Computed values

Task: estimate the LDA result for GaIn2SeS3 (space group P3m1, no. 156) (uniaxial [11-20] strain of +4.5%).
Answer: calculated band-gap energy 0.00 eV

Q: What does GW (G₀W₀@LDA) give for TaYO4 (space group P-4m2, no. 115)?
A: The calculated band-gap energy is 4.02 eV.
Measurements on TaYO4 (phase not stated) find an optical gap of 5.1 eV (absorbance spectrum).

Task: estimate the LDA result for ordered Ba0.5Sr0.5ZrO3 (space group Amm2, no. 38).
Answer: calculated band-gap energy 3.27 eV

Task: estimate the HSE06 result for Cd2SrAs2 (space group P-3m1, no. 164).
Answer: calculated band-gap energy 0.87 eV

Task: estimate the r2SCAN+D3(BJ) result for Zr3CN2 (space group C2/m, no. 12) (shear strain of +1.8% between the [001] and [010] directions).
Answer: calculated band-gap energy 0.00 eV

Q: What does PBE give for Sc5YN6 (space group P-3m1, no. 164) ((0001)-plane biaxial strain: +1.2%)?
A: The calculated band-gap energy is 0.00 eV.

Task: estimate the PBE result for Sr2AsNbO6 (space group P4/mmm, no. 123) (fixed Sr2SbNbO6 cell).
Answer: calculated band-gap energy 0.00 eV

Task: estimate the HSE06 result for cuprite-type Ag2O.
Answer: calculated band-gap energy 1.12 eV
Experiment gives it a band gap of 1.2 eV.

Task: estimate the LDA result for ordered Cd0.5Zn0.5Se (space group P-4m2, no. 115) ((001)-plane biaxial strain: +2%).
Answer: calculated band-gap energy 0.53 eV
Experimentally, unstrained Cd0.5Zn0.5Se (alloy, F-43m) has a band gap of 2.1 eV (experimental value quoted from Adachi's 2009 compilation).

Task: estimate the LDA result for tetragonal PbO.
Answer: calculated band-gap energy 1.23 eV
Experiment gives PbO (P4/nmm) a band gap of 1.8 eV (tetragonal alpha-PbO (litharge), single crystal, reflectivity).

Q: What does HSEsol give for ordered Sn0.125Si0.875C (space group P3m1, no. 156)?
A: The calculated band-gap energy is 1.63 eV.

Q: What does PBE give for LiAu (space group P2/m)?
A: The calculated band-gap energy is 0.00 eV.

Task: estimate the HSE06@PBE result for ordered Ge1.5Si1.5N4 (space group C2, no. 5) (uniaxial [001] strain of -2%).
Answer: calculated band-gap energy 4.47 eV

Q: What does r2SCANh give for zinc-blende BeSe (space group F-43m, no. 216)?
A: The calculated band-gap energy is 3.63 eV.
Experimentally, it has a band gap of 4.2 eV.

Q: What does HSE06 give for Al2BiScO6 (space group R32, no. 155)?
A: The calculated band-gap energy is 3.55 eV.

Q: What does PBE give for Al4NiPt3 (space group R3, no. 146) (+3% axial strain along [11-20] at fixed cross-section)?
A: The calculated band-gap energy is 0.00 eV.

Q: What does r²SCAN give for VWC2 (space group Pmm2, no. 25)?
A: The calculated band-gap energy is 0.00 eV.

Q: What does LDA give for GeS2 (space group P6_3/mmc, no. 194)?
A: The calculated band-gap energy is 0.00 eV.
Experimentally, GeS2 (amorphous, glass) has an optical gap of 3.2 eV (approximate).

Q: What does PBEsol give for LuNbO4 (space group P2/c)?
A: The calculated band-gap energy is 3.31 eV.

Task: estimate the PBEsol result for MoNaO2 (space group R-3m, no. 166) ((0001)-plane biaxial strain: +1.2%).
Answer: calculated band-gap energy 0.00 eV

Task: estimate the WC result for a sheet of RbF (on the lattice of CsF).
Answer: calculated band-gap energy 4.91 eV

Task: estimate the PBE0 result for ordered Ga0.5Al0.5Sb (space group P-4m2, no. 115).
Answer: calculated band-gap energy 1.64 eV

Task: estimate the LDA+SOC result for ordered Sc0.5Ga0.5N (space group P3m1, no. 156) (fixed ScAlN2 cell).
Answer: calculated band-gap energy 2.29 eV

Q: What does PBEsol give for TiTa (space group Cmmm) (-2.4% uniaxial strain along [100], other dimensions held)?
A: The calculated band-gap energy is 0.00 eV.

Q: What does HSE06 give for ThZnSe3 (space group Cmcm)?
A: The calculated band-gap energy is 1.60 eV.

Task: estimate the PBE result for Pb2K2Se5 (space group C2/c, no. 15) (fixed K2Sn2Se5 cell).
Answer: calculated band-gap energy 0.00 eV

Task: estimate the PBEsol result for monoclinic NiP2 ((100)-plane biaxial strain: -1.6%).
Answer: calculated band-gap energy 0.31 eV
Measurements on unstrained NiP2 (C2/c) find an optical gap of 0.73 eV (300 K, direct).

Task: estimate the HSE06@PBE result for Zn4CdMgO6 (space group P3m1, no. 156) (uniaxial [1-100] strain of +1.5%).
Answer: calculated band-gap energy 1.78 eV

Q: What does GFN1-xTB (tight binding) give for SnSi3Ge4 (space group Cm) (Cm order with 33% unlike pairs)?
A: The calculated band-gap energy is 0.25 eV.

Task: estimate the PBE result for MgBa2F6 (space group P-3m1, no. 164) (fixed Pb2MgF6 cell).
Answer: calculated band-gap energy 5.55 eV

Task: estimate the HSE06 result for ordered SnS0.5Se0.5 (space group Pmn2_1, no. 31) (under an applied pressure of 1.5 GPa).
Answer: calculated band-gap energy 1.02 eV

Q: What does PBE0 give for SiO2 (space group Fddd, no. 70)?
A: The calculated band-gap energy is 8.27 eV.
Experiment gives SiO2 (amorphous, fused silica) a band gap of 8.9 eV.